DFT results

| Crystal | Space group | Theory | Remark | Result | experiment |
|---|---|---|---|---|---|
| Li-Sc-Sn compound LiScSn | P63/mmc | DFT-r2SCAN | - | shear elastic modulus 43 GPa; modulus of elasticity 104 GPa | - |
| chalcopyrite MnSiP2 | - | DFT-r2SCAN | - | maximal altermagnetic spin-splitting energy 0.26 eV; avg. altermagnetic splitting ΔE_avg 0.042 eV; energy by which the lowest altermagnetic ordering is favored over its best non-AM competitor 78.0 meV per magnetic atom | - |
| zirconium platinum hydride (ZrPtH) | Cmcm | DFT-r2SCAN | - | volume per atom 13 Å3/atom | - |
| KTaWO6 | Cm | DFT-r2SCAN | - | theoretical E_gap 1.6 eV | - |
| Cs2ZrI6 | Fm-3m | DFT-r2SCAN | - | density 4.49 g/cc; formation energy with respect to competing phases -83 meV/atom; cohesive energy per atom 3.10 eV/atom | - |
| La-Gd-Bi compound LaGdBi | I4/mmm | DFT-r2SCAN | - | net magnetization 3.0 Bohr magnetons per atom | - |
| strontium calcium tin sulfide (SrCa2SnS4) | P4/mmm | DFT-r2SCAN | - | volume per atom 25 Å3/atom | - |
| Be3NbN3 | P-6m2 | HSE06, on the structure from r2SCAN, of the electrons alone, at long wavelengths | - | HSE06 refractive index 2.969; birefringence at the HSE06 level 0.707 | - |
| Ti5SiAs2 | I4/mcm | DFT-PBEsol | - | net magnetization 0.0 Bohr magnetons per atom | - |
| wurtz-stannite Cu2MnSiSe4 | - | r2SCAN+rVV10 | - | maximum magnetic moment on an individual atom 4.25 μ_B; magnetization 0.00 T; ferromagnetic stabilization energy relative to the lowest competing magnetic order -6 meV per magnetic atom | - |
| Pb2FeO3Br | P4/nmm | r2SCAN+U+rVV10 | - | density 8.35 g/cc | - |
| lithium silver oxide (LiAgO2) | C2/m | DFT-r2SCAN | - | ΔE_f -0.9 eV/atom | - |
| strontium cobalt oxide (Sr2CoO4) | P21 | r2SCAN+U | - | maximum magnetic moment on an individual atom 2.93 μ_B; magnetization 0.00 T; ferromagnetic stabilization energy relative to the lowest competing magnetic order -13 meV per magnetic atom | - |
| lithium copper platinum oxide (LiCuPt2O6) | Cm | DFT-HSE06 | - | theoretical smallest valence-to-conduction band separation at the same k-point 1.58 eV | - |
| KSbS2 | C2/c | DFT-r2SCAN | - | ΔE_f -0.9 eV/atom | - |
| KYbO2 | P63/mmc | DFT-PBEsol | - | Hubbard-I promotion energy of an f electron into empty conduction states 6.8 eV | - |
| cesium titanium chloride (CsTi2Cl7) | P21/m | DFT-r2SCAN | - | ΔE_f -2.1 eV/atom | - |
| LuGeSe3 | R-3 | DFT-r2SCAN | - | r2SCAN high-frequency relative permittivity 6.88 | - |
| Li6Mn5O8 | C2 | DFT-r2SCAN | - | ΔE_f -1.9 eV/atom | - |
| alpha-NaVO2 | - | DFT-r2SCAN | - | density 4.27 g/cc | - |
| strontium yttrium titanium oxide (Sr3YTi2O8) | P4mm | DFT-r2SCAN | - | density 5.12 g/cc; formation energy with respect to competing phases 62 meV/atom; cohesive energy per atom 6.31 eV/atom; total DOS at the Fermi energy 0.24 per eV per atom | - |
| lithium aluminum chloride (LiAlCl4) | P21/c | r2SCAN+rVV10 | - | net magnetization 0.0 Bohr magnetons per atom | - |
| Li2EuTa2O7 | I4/mmm | DFT-r2SCAN | - | volume per atom 12 Å3/atom | - |
| PdS2O7 | P21/c | DFT-r2SCAN | - | density 3.55 g/cc; formation energy with respect to competing phases -15 meV/atom; cohesive energy per atom 4.09 eV/atom | - |
| Na3BO3 | Pmmn | DFT-HSE06 | - | volume per atom 13 Å3/atom | Na3BO3 (P21/c): volume = 12.18 Å³/atom (diffraction) |
| cubic perovskite SrMnO3 | - | DFT-r2SCAN | - | shear elastic modulus 127 GPa; modulus of elasticity 313 GPa | - |
| Cs3Fe4(PO4)4 | Pm | DFT-r2SCAN | the magnetic order is undecided | net magnetization 0.3 Bohr magnetons per atom | - |
| NiAs-type CoSe | P63/mmc | r2SCAN+rVV10 | - | ΔE_f -0.2 eV/atom | formation enthalpy = -14.6 kcal/mol (298 K) |
| strontium iron rhodium oxide (Sr2FeRhO6) | R-3m | DFT-r2SCAN | - | maximum magnetic moment on an individual atom 3.71 μ_B; magnetization 0.47 T; absolute value of the spin polarization at E_F 100 %; ferromagnetic stabilization energy relative to the lowest competing magnetic order 15 meV per magnetic atom | - |
| Zr2CrAg3 | Cm | DFT-PBE | - | density 8.04 g/cc; formation energy with respect to competing phases 290 meV/atom; cohesive energy per atom 3.82 eV/atom; total DOS at the Fermi energy 0.68 per eV per atom | - |
| Sc-Os-Zn compound ScOsZn | Cmcm | DFT-r2SCAN | - | volume per atom 16 Å3/atom | - |
| CsSnI2Cl | Cm | DFT-r2SCAN | - | ΔE_f -1.2 eV/atom | - |